Simulation summary

Task: estimate the DFT (PBEsol) result for Ca3HgF8 [Pm-3m].
Answer: bulk modulus 91 GPa

Task: estimate the DFT (PBEsol) result for SrEuCu2As2 [P-3m1].
Answer: bulk modulus 70 GPa

Q: What does DFT (PBEsol) give for CrVMoTiC2 [P4mm]?
A: The bulk modulus is 266 GPa.

Experimentally, AlN (Fm-3m) has a bulk modulus of 295 GPa (powder, diamond anvil cell equation of state).
Q: What does PET-OMAD-S (machine-learned potential) give for rock-salt AlN?
A: The bulk modulus is 252 GPa.

Q: What does PET-OMAD-S (machine-learned potential) give for MoTaNb2C2 [P3m1]?
A: The bulk modulus is 219 GPa.

Q: What does MACE-MPA-0 (machine-learned potential) give for Cu2Ir3La [P6/mmm]?
A: The bulk modulus is 170 GPa.

Task: estimate the DFT (LDA) result for AsSeCl [P3m1].
Answer: bulk modulus 35 GPa

Task: estimate the MACE-MPA-0 (machine-learned potential) result for AlPt2 [Cmc21].
Answer: bulk modulus 179 GPa